According to hybrid DFT (HSE06), an InGaPAs(100) slab [Pmm2] (d_slab = 10.1 Å) has a calculated smallest direct gap of 1.632 eV. According to DFT-LDA, H2P2ZrO6 [P-3] has a calculated smallest direct gap of 4.381 eV. According to hybrid DFT (HSE06), ZrTiO4 [P-42_1m] has a calculated smallest direct gap of 4.024 eV. As measured, ZrTiO4 (alloy, Pbcn) has a band gap of 3.65 eV (diffuse reflectance at room temperature). At the HSEsol level, Hg2Zn3Te5 [Cm] shows a calculated smallest direct gap of 1.001 eV. According to DFT (r2SCAN), an InGaB2As4(010) slab [P1] (d_slab = 7.4 Å) has a calculated smallest direct gap of 1.099 eV. At the DFT (PBEsol) level, a Cd6S2Se3Te(10-10) slab [P31m] (d_slab = 19.3 Å) shows a calculated smallest direct gap of 1.154 eV. At the DFT (PBEsol) level, a scheelite SrWO4(101) slab [I4_1/a] (d_slab = 14.8 Å) shows a calculated smallest direct gap of 4.515 eV. According to HSE12, the (010) surface of SrBiO2Br [P21/m] (6.4 Å film) (remark: doubtful: the cell's symmetry or starting geometry may have kept it from a lower structure) has a calculated smallest direct gap of 4.596 eV. According to AM05, a Cd3HgS2Te2(11-20) slab [P3m1] (d_slab = 10.9 Å) has a calculated smallest direct gap of 1.206 eV. At the hybrid DFT (HSE06) level, a Ca2NF(001) slab [Fd-3m] (d_slab = 7.4 Å) shows a calculated smallest direct gap of 2.025 eV. According to hybrid DFT (HSE06), a Sr4PbS5(100) slab [I4/mmm] (d_slab = 6.3 Å) has a calculated smallest direct gap of 1.137 eV. At the hybrid DFT (HSE06) level, a SrYAgSe3(001) slab [P2_1/m] (d_slab = 8.9 Å) shows a calculated smallest direct gap of 2.357 eV. According to hybrid DFT (HSE06), ZnMoO4 [C2/c] has a calculated smallest direct gap of 4.218 eV. Experimentally, ZnMoO4 (wolframite, P2/c) has a band gap of 3.22 eV. According to HSE12, a Ba2HgAsBi(100) slab [Cmc2_1] (d_slab = 4.8 Å) has a calculated smallest direct gap of 1.264 eV. At the HISS+SOC level, HgAsP [R3m] (remark: doubtful) shows a calculated smallest direct gap of 1.369 eV. At the optB88-vdW level, Na2Li2PbSb2 [R-3m] shows a calculated smallest direct gap of 0.962 eV. At the DFT (r2SCAN) level, a Ca2ZrO4(010) slab [Pbam] (d_slab = 4.9 Å) shows a calculated smallest direct gap of 3.980 eV. According to HISS, an Y2Cu2GeSn(11-20) slab [P3m1] (d_slab = 4.4 Å) has a calculated smallest direct gap of 0.420 eV. At the HISS level, the (100) surface of Mg2Zn3S5 [Imm2] (3.9 Å film) shows a calculated smallest direct gap of 4.711 eV. According to DFT (r2SCAN), the (11-20) surface of GeSi6C [R3m] (3.7 Å film) has a calculated smallest direct gap of 0.951 eV. At the DFT (PBEsol) level, the (100) surface of Cu2SnS3 [Cmc21] (17.0 Å film) (remark: doubtful: the gap is so narrow that the bands may be crossed or inverted) shows a calculated smallest direct gap of 0.077 eV. According to hybrid DFT (HSE06), an In4GaNAs4(100) slab [I-4] (d_slab = 4.5 Å) has a calculated smallest direct gap of 1.139 eV. According to r2SCAN+D3(BJ), an isolated sheet of ZrSe2Br2 [P-1] (2 layers thick) has a calculated smallest direct gap of 1.652 eV. At the HSE03 level, a MgCd4O5(100) slab [I-4] (d_slab = 7.8 Å) shows a calculated smallest direct gap of 0.963 eV.